Calculated properties

Compound	Space group	Case	Method	Remark	Result	lab value
ScZn2	I4_1/amd, #141	-	PET-OMat-S (machine-learned potential)	-	E_f -0.25 eV atom⁻¹	-
Ge4SeS3	-	nanosheet	DFT (PBEsol)	-	CBM depth below vacuum 3.46 eV	-
Nb3AsP2	Imm2, #44	-	PET-OMat-S (machine-learned potential)	-	frequency of the lowest Γ-point optical mode (negative values denote imaginary frequencies) 115.2 cm⁻¹	-
B1 niobium carbide	-	-	PET-MAD-S 1.6 (machine-learned potential)	-	bulk modulus B0 213 GPa	bulk modulus 311 GPa (NaCl type)
Li6AsPO8	Pm	-	HSE06@PBE	-	calculated bandgap 6.39 eV	-
MgZnO2	Pmc21	(010) surface, 11.2 Å film	HSE06@PBE	-	calculated smallest valence-to-conduction band gap at the same k-point 3.498 eV	MgZnO2 (alloy, P63mc): band gap 4.5 eV (film)
Sn3SiO8	Cmmm, #65	-	PBE0@PBE	-	calculated maximum bandgap in the neighbourhood of the Fermi energy 3.585 eV; calculated HOMO-LUMO energy gap ΔEHL 3.585 eV	-
TiVSi4	P2_1/m, #11	-	DFT (PBE)	-	lattice parameter a 6.866 angstrom; b lattice parameter 3.570 angstrom; cell length c 6.985 angstrom; density 4.234 g/cm^3; average nearest-neighbour interatomic distance 2.486 angstrom; lattice angle β of the conventional cell 104.7 degrees	-
beta1-NiZn	-	-	PBE+D2	-	near-Fermi-level density of states (DOS, window half-width ≈ 0.2 eV) 0.310 states/eV per atom; ⟨vF⟩ 7.279 10⁵ m/s	-
WGeSi(110) slab	I4mm, #107	9.2 Å thick layer	rev-vdW-DF2	-	near-Fermi-level density of states (DOS, window half-width ≈ 0.2 eV) 0.569 states/eV per atom	-
zinc blende indium arsenide	F-43m, #216	neutral In vacancy (VIn), simulation box of 32 atoms	DFT (LDA)	-	average outward breathing displacement of the defect's nearest neighbours -0.420 angstrom; largest atomic shift in the host crystal 0.420 angstrom	-
face-centered cubic aluminum(110) slab	-	8.5 Å thick layer	vdW-DF-cx	-	near-Fermi-level density of states (DOS, window half-width ≈ 0.2 eV) 0.551 states/eV per atom	-
Al2PbGeI2	P3m1	-	PBE+D3(BJ)	-	E_f -0.22 eV atom⁻¹	-
Ta2MoSi6(001) slab	C222, #21	13.1 Å thick layer	DFT (PBEsol)	-	electron work function 4.01 eV	-
YSc5N6	C2/m	-	DFT (r2SCAN)	-	calculated bandgap 0.38 eV	-
ZrMoN2(11-20) slab	P-6m2, #187	4.5 Å thick layer	MACE-MPA-0 (machine-learned potential)	-	surface energy γ 1.42 J/m^2	-
HfTaNbC3	P3m1	(11-20) surface, 6.4 Å film	DFT (PBEsol)	-	average nearest-neighbour interatomic distance 2.112 angstrom; film thickness measured between the outermost atomic centers 4.754 angstrom; minimum atomic pair distance r_min 2.051 angstrom	-
In2Ga2As2BiSb	Pm, #6	-	r2SCAN+D3(BJ)-ATM	-	enthalpy of mixing ΔH_mix from the R3m end members InGaAsBi and InGaAsSb 1.950 meV/atom	-
gamma-MoC	P-6m2	(11-20) surface, 10.2 Å film	DFT (PBE)	-	surface energy γ 3.35 J/m^2	-
WP	P-6m2	-	DFT (PBEsol)	-	E_f -0.48 eV atom⁻¹	-
GeSiN2O(001) slab	P2_1, #4	9.6 Å thick layer	DFT (PBEsol)	-	surface energy γ 1.59 J/m^2	-
CuAl2-type iron distannide(101) slab	-	10.2 Å thick layer	WC	not the ground state	total magnetic moment per atom 0.60 μ_B/atom	-
Bi6Sb2Se11S	-	sheet	MACE-MPA-0 (machine-learned potential)	-	mixing energy relative to isostructural Bi3SbSe6 and Bi3SbS6 sheets 0.582 meV/atom	-
Sc2SeTe2	R-3m, #166	nanosheet, number of layers: 2	DFT (LDA)	-	near-Fermi-level density of states (DOS, window half-width ≈ 0.2 eV) 0.128 states/eV per atom	-
TaV(100) slab	Cmmm, #65	6.4 Å thick layer	DFT (LDA)	-	near-Fermi-level density of states (DOS, window half-width ≈ 0.2 eV) 1.674 states/eV per atom	-
zinc metasilicate (ZnSiO3)	C2/m, #12	neutral Zn-on-Si antisite defect (ZnSi), simulation box of 30 atoms	DFT (PBE)	doubtful: the moment doesn't fit the electron count, so bands are partly filled on this k-mesh	net spin magnetisation per cell 1.833 μB; maximum local spin moment 0.312 μB	-
B2 iron monoaluminide(110) slab	-	10.2 Å thick layer	DFT (LDA)	-	electron work function 4.74 eV	-
Cu3Se2	Cmm2, #35	substitutional P on the Se site (PSe) (8-fold site), site fraction 1/12	DFT (PBEsol)	-	lattice parameter a 5.320 angstrom; b lattice parameter 5.350 angstrom; cell length c 5.711 angstrom; avg. dopant–NN distance (8 neighbors) 2.403 angstrom; relative change in mean atomic volume -0.234 %	-
rock salt titanium carbide(001) slab	-	12.9 Å thick layer	DFT (PBEsol)	-	average nearest-neighbour interatomic distance 2.109 angstrom; film thickness measured between the outermost atomic centers 10.81 angstrom; minimum atomic pair distance r_min 2.062 angstrom	-
Al2CO	P-6m2	-	DFT (r2SCAN)	-	lattice parameter a 3.443 angstrom; cell length c 4.052 angstrom	-
alpha-quartz BeF2	P3121	Li substituting for Be, 11.1% Li	DFT (PBE)	-	net spin magnetisation per cell 1 μB; maximum local spin moment 0.204 μB	-
MgIn2HfO6(11-20) slab	P-3m1, #164	5.2 Å thick layer	DFT (PBEsol)	-	surface energy γ 1.03 J/m^2	-